K4Sn2Si3O12 (R-3c, no. 167)
functional: r2SCAN meta-GGA
net magnetic moment: 0.00 μB/atom

δ′-SrSiO3, (100)-oriented surface
functional: band alignment in G0W0 (on r2SCAN's bands)
remark: about 1.7 eV less on a face of like energy
ionisation energy by G0W0 at the most stable face: 9.15 eV
electron affinity by G0W0 at the most stable face: 1.23 eV

Ca2Ga2O2Se3 (Pbcn, no. 60)
functional: HSE06 hybrid DFT
calculated band gap: 2.89 eV

Ti2WPd (P4/mmm, no. 123), point defect Co_i
functional: r2SCAN meta-GGA
binding energy of one added Co atom: -2.86 eV
volume that one added Co atom takes up: 14.8 Å³
change of the cell's net moment with one Co atom added: 0.00 μB

Sr7CaAl16Si16O64 (P-3)
functional: HSE06 hybrid DFT
calculated band gap: 6.57 eV

TaGa2 (P63/mmc, no. 194)
functional: r2SCAN meta-GGA
density: 11.56 g/cm³
energy above competing phases: 237 meV/atom
cohesive energy: 4.56 eV/atom
states at Fermi level: 0.56 per eV per atom

Ba7CaPt8Te8O48 (P312, no. 149)
functional: r2SCANh
calculated band gap: 3.64 eV

La2O2(O2) (C2/m, no. 12)
functional: an estimate of Ce³⁺'s light (PBEsol ΔSCF and a learned potential's force constants)
estimated Stokes shift of Ce³⁺: 0.39 eV
estimated width of each of Ce³⁺'s two emission bands at 300 K: 282 meV

ZrCo4Al (F-43m, no. 216), (111)-oriented surface
functional: r2SCAN meta-GGA
surface energy: 2.23 J/m2

ordered Hf0.5Zr0.5O2 (P21/c, no. 14)
functional: HSE06 hybrid DFT
calculated least direct gap: 5.37 eV
calculated band gap with spin-orbit coupling: 5.36 eV

Fe2RhPt4Cu (P4mm)
functional: r2SCAN meta-GGA
energy of the cheapest swap of two unlike atoms: -0.55 eV

YTa3O9 (P21, no. 4)
functional: r2SCAN meta-GGA
shear modulus: 89 GPa
Young's modulus: 223 GPa